Calculated properties

Within PET-OMat-S (machine-learned potential), PrAuCd (P63/mmc) is found to have a formation energy of -0.60 eV/atom.
Zn4Bi2S (P4/mmm) was studied in SevenNet-0 (machine-learned potential), where its formation energy equals 0.16 eV/atom.
Within PET-MAD-S 1.6 (machine-learned potential), SiTi (Fm-3m) (biaxially strained by -0.5% in the (001) plane) is found to have an energy relative to the unstrained cell of 0.750 meV/atom and a mean in-plane stress, positive in tension of -1.578 GPa.
Within GFN1-xTB (tight binding), GeSi4 (R3m) is found to have a calculated band gap of 0.24 eV. Experiment gives Si0.8Ge0.2 (alloy, amorphous) an optical gap of 1.62 eV (film, hydrogenated (a-Si1-xGex:H), glow discharge).
Within r²SCAN+D3(BJ)-ATM, W4Se5Te3 (Pm) is found to have a volume of 22.8 Å³/atom.
Within WC, HfZrCSe (R3m) (+2.4% (0001) biaxial strain, out-of-plane dimension fixed) (remark: doubtful) is found to have a mean Fermi velocity of 5.083 10⁵ m/s.
Ga2InAl2N5 (R3m) (+2% biaxial strain in the (0001) plane, other dimensions held) was studied in LDA, where its mean distance to the nearest neighbour equals 2.109 Å, its shortest distance from In to its first shell of neighbours equals 2.265 Å and its longest distance from In to its first shell of neighbours equals 2.272 Å.
Pb2MoO5 (C2/m) (+3% axial strain in the [100] direction) was studied in GGA-PBEsol, where its volume equals 17.4 Å³/atom. Measurements on unstrained Pb2MoO5 (C2/m) find a volume of 17.19 Å³/atom (293 K, diffraction).
Within GGA-PBEsol, Co2RuAl (Fm-3m) (fixed Co2FeAl cell) is found to have a mean distance to the nearest neighbour of 2.435 Å and a mean distance from the Ru site to its 8 nearest neighbours of 2.435 Å.
LiAgClBr (P4/mmm) (biaxially strained by +2.4% in the (100) plane) was studied in GGA-PBE (remark: doubtful), where its lowest optical phonon at the zone centre (negative if imaginary) equals -158.0 cm⁻¹.
CdMgSSe (P3m1) (at 4 GPa) was studied in GGA-PBEsol, where its electron effective mass equals 0.16 m_e.
CsCdF2I (Pmmm) (on the lattice of CsPbF2I) was studied in PBE+D3(BJ), where its electron effective mass equals 0.38 m_e.
Sc2InGaO6 (R3) (-1.5% axial strain in the [1-100] direction) was studied in r²SCAN, where its electron effective mass equals 0.44 m_e.
cubic Li3Bi (Fm-3m) was studied in GGA-PBEsol, where its electron effective mass equals 0.35 m_e.
PtNiSi (F-43m) was studied in GGA-PBE, where its bulk modulus equals 188 GPa.
Within LDA, delta-TiH2 (Fm-3m) is found to have a density of states within about 0.2 eV of the Fermi level of 0.578 states/eV per atom and a mean Fermi velocity of 1.924 10⁵ m/s.
Within GGA-PBEsol, hcp Tm (P6_3/mmc) (-3% strain along the [11-20] axis, no transverse cell relaxation) is found to have a density of states within about 0.2 eV of the Fermi level of 8.575 states/eV per atom, a mean Fermi velocity of 0.456 10⁵ m/s, a spin polarisation near the Fermi level of -89.11 %, a largest spin moment on one atom of 1.207 μB and a uniaxial stress, positive in tension of -1.482 GPa. In the lab, unstrained Tm (hexagonal, P63/mmc) shows an ordered moment of 7 μB (for Tm, neutron diffraction).
Within GGA-PBEsol, CoZnO2 (Cm) is found to have a magnetic moment of 0.00 μB/atom.
InAl3O6 (R3) was studied in SCAN, where its calculated smallest direct gap equals 4.536 eV.
TiSiO4 (Pmc2_1) was studied in GGA-PBE (remark: without LO-TO splitting), where its highest zone-center phonon equals 1144 cm-1.
Within GGA-PBEsol, Cd5HgTe6 (P3m1) (remark: doubtful: the gap is so narrow that the bands may be inverted) is found to have a hole mass (harmonic mean over directions) of 0.093 m_e.
Within PET-OMat-S (machine-learned potential), Ti2Nb4C3 (P-3m1) is found to have a shear modulus (Hill average) of 61.49 GPa, a Young's modulus (Hill average) of 165.5 GPa, an elastic constant C11 of 352.0 GPa, an elastic constant C12 of 106.7 GPa, an elastic constant C13 of 91.80 GPa and an elastic constant C33 of 325.9 GPa.
M'-YTaO4 (+2.4% (001) biaxial strain, out-of-plane dimension fixed) was studied in GGA-PBEsol, where its calculated band gap equals 4.01 eV. Experimentally, YTaO4 (P2/c) has an optical gap of 5.1 eV (at an unstated temperature, from absorption and luminescence, on a powder).
Within PBE+D3(BJ), W3MoS8 (Imm2) (+1% uniaxial strain along [100]) is found to have a lattice constant a of 3.184 Å, a lattice constant b of 24.19 Å, a lattice constant c of 5.449 Å, a density of 7.152 g/cm³, a mean distance to the nearest neighbour of 2.402 Å and a shortest distance from W to its first shell of neighbours of 2.397 Å.
ScIn2AlO6 (P-6m2) was studied in LDA, where its formation energy equals -2.67 eV/atom.
Within GGA-PBE, Sr5Rh10Ni4B10 (Fmmm) is found to have a magnetic moment of 0.00 μB/atom.
Within LAK, SrSc2SnO6 (R32) (remark: doubtful: it includes the strain energy of another functional's geometry) is found to have a formation energy of -3.00 eV/atom.
A 2D form of NiFePBr was studied in GGA-PBEsol, where its lattice constant a equals 3.469 Å, its lattice constant b equals 3.709 Å, its mean distance to the nearest neighbour equals 2.194 Å, its height between the outermost atoms equals 2.778 Å, its shortest distance from Fe to its first shell of neighbours equals 2.155 Å and its longest distance from Fe to its first shell of neighbours equals 2.552 Å.
Nb2Mo2Ge3Si5 (Amm2) was studied in LDA (VWN), where its density of states within about 0.4 eV of the Fermi level equals 0.303 states/eV per atom.
Ba2Mn7F18 (P-1) was studied in r²SCAN, where its largest spin moment on one atom equals 4.620 μB.
Within PET-OMat-S (machine-learned potential), alpha-MoSi2 (I4/mmm) (remark: without LO-TO splitting) is found to have a highest zone-center phonon of 423 cm-1. In experiments on it, the highest zone-centre phonon is 440 cm⁻¹ (Raman scattering).
HfSeTe (P3m1) (+1% axial strain in the [11-20] direction) was studied in optB88-vdW, where its density of states within about 0.2 eV of the Fermi level equals 0.190 states/eV per atom.